First-principles data

[BLYP+D3] Mg3ZnSO3 in Amm2: hole mass (harmonic mean over directions) = 0.547 m_e
[DFT-PBEsol] Pd5PtGe3 in Amm2, (010) surface, 5.8 Å film: surface energy = 1.6 J/m2
[DFT-PBEsol] B1 yttrium mononitride, (110) surface, 8.7 Å film (remark: doubtful: it includes the strain energy of another functional's geometry): surface energy = 2.5 J/m2
[PBE0] copper(I) tetrachloroaluminate (CuAlCl4) in P-42c, neutral Vac_Cu center, 24-atom cell: computed widest gap near the Fermi level = 4.681 eV, computed gap between filled and empty levels = 0.000 eV, net spin moment of the cell = 1 μB, largest spin moment on one atom = 0.347 μB [expt.: undoped CuAlCl4 (P-42c): optical gap = 4.3 eV (powder, diffuse reflectance edge)]
[DFT-PBEsol] C14 Laves phase NbFe2 in P6_3/mmc (remark: doubtful): volume = 12 Å³/atom
[DFT (LDA)] chalcopyrite CdGeAs2 in I-42d, (110) surface, 12.6 Å film: surface energy = 0.7 J/m2
[RPBE] HfSSe in P3m1, two-dimensional (2D) nanosheet, 1 layer: ionization potential = 5.7 eV
[PBE+D3(BJ)] Hf2VSe6 in C2/m, two-dimensional (2D) nanosheet, 2 layers: density of states within about 0.2 eV of the Fermi level = 0.468 states/eV per atom, spin polarisation near the Fermi level = 79.93 %, largest spin moment on one atom = 1.214 μB
[DFT-PBEsol] ordered Mg0.5Cd0.5Ag in Fm-3m, neutral Cd_Mg center, 32-atom cell: density of states within about 0.4 eV of the Fermi level = 0.274 states/eV per atom
[PBE0@PBE] ordered SnS1.5Se0.5 in Cm, two-dimensional (2D) nanosheet, 2 layers: computed smallest direct gap = 2.480 eV
[DFT-PBE] ordered Ta0.5Nb0.5Co2 in F-43m, neutral Ta_Co center, 24-atom cell, from the pure elements: formation energy = 0.6 eV
[DFT-PBE] NbVC2 in R-3m, neutral N_i center, 28-atom cell: density of states within about 0.4 eV of the Fermi level = 0.439 states/eV per atom